MACE-MPA-0 (machine-learned potential) run on WC-type ZrS finished: elastic stiffness c44 = 124.3 GPa, ν_VRH = 0.288, longitudinal sound velocity vl (polycrystalline) = 7.465 km s⁻¹, isotropic aggregate VS = 4.071 km s⁻¹, θD from elastic constants = 518.5 K
GGA-PBE run on B2 AgMg (Pm-3m, No. 221) finished: elastic stiffness c44 = 49.05 GPa; vs lab value: C44 47.55 GPa (single crystal, 300 K, ultrasonic pulse-echo)